DFT results

Q: What does PBEsol give for Te8O (C2)?
A: The crystallographic density Dx is 6.592 g/cm^3, the mean nearest-neighbour distance is 2.614 Å, the cell length a is 7.396 Å, the b is 4.298 Å, the unit cell dimension c is 16.43 Å and the angle between the a and c axes of the conventional cell is 91.08 degrees.

Task: estimate the MACE-MPA-0+D3(BJ) (machine-learned potential) result for aluminum tantalum oxide (Al3TaO7) (Cmmm, no. 65).
Answer: average volume per atom 10.5 A^3/atom

Q: What does PBE give for magnesium cadmium zinc sulfide (MgCd2ZnS4) (Pmmm, no. 47) (remark: doubtful: the gap is so narrow that the bands may be inverted)?
A: The mh* (harmonic average over directions) is 0.392 m0.

Q: What does PBE give for InGa3As2Sb2 (P3m1) (+1.6% biaxial strain in the (0001) plane)?
A: The out-of-plane strain ε⊥ for the (0001) orientation is -0.610 %.

Q: What does PBEsol give for Mg4SeTe3 (Cm, no. 8) (+3% biaxial strain in the (001) plane, other dimensions held)?
A: The strain energy is 14.45 meV/atom and the average in-plane stress (tensile positive) is 2.291 GPa.

Task: estimate the r2SCAN result for magnesium zinc oxide (MgZn4O5) (C2/m, no. 12) (-1.5% biaxial strain in the (001) plane, other dimensions held).
Answer: static εr 17.7

Task: estimate the PET-MAD-S 1.6+D3(BJ) (machine-learned potential) result for Sn4S5Se3 (P3m1) (remark: without LO-TO splitting).
Answer: ω_max(Γ) 354 cm^-1

Q: What does PW91 give for a sheet of WTe2 (-0.75% biaxial strain in its plane)?
A: The DOS within ~0.2 eV of EF is 0.175 states/eV per atom.

Q: What does HSE06@PBE give for Hf3S5Se (P3m1, no. 156)?
A: The calculated band gap is 1.27 eV.
In experiments on Hf3S5Se (alloy, P-3m1), the band gap is 1.73 eV (300 K, optical absorption edge).

Q: What does LDA give for lead bismuth tantalum oxide (Pb2BiTaO6) (P4/mmm, no. 123) (on the lattice of Ba2BiTaO6)?
A: The DOS within ~0.2 eV of EF is 0.160 states/eV per atom.

Q: What does LDA give for half-Heusler VFeSb (on the lattice of NbFeSb)?
A: The net magnetic moment μ is 0.00 μB per atom.

Task: estimate the PET-OMat-S (machine-learned potential) result for titanium tantalum aluminum carbide (Ti5TaAl2C4) (P3m1, no. 156) (+1.2% biaxial strain in the (0001) plane).
Answer: average volume per atom 13.1 A^3/atom

Task: estimate the Tersoff (force field) result for GeSi11 (P-4m2, no. 115) (+2.4% biaxial strain in the (001) plane).
Answer: average volume per atom 20.7 A^3/atom

Task: estimate the PBE result for tetragonal ZrO2 (-1.2% biaxial strain in the (001) plane) (remark: without LO-TO splitting).
Answer: ω_max(Γ) 646 cm^-1
Measurements on unstrained ZrO2 (tetragonal, P42/nmc) find a highest zone-centre phonon of 648 cm⁻¹ (powder, Raman spectroscopy).

Task: estimate the SevenNet-0 (machine-learned potential) result for manganese gallium nitride (Mn3GaN) (Pm-3m, no. 221).
Answer: average volume per atom 10.8 A^3/atom
Experimentally, it has a volume of 11.85 Å³/atom (diffraction).

Task: estimate the MACE-MPA-0 (machine-learned potential) result for matlockite PbFCl.
Answer: frequency of the lowest Γ-point optical mode (negative values denote imaginary frequencies) 33.77 cm^-1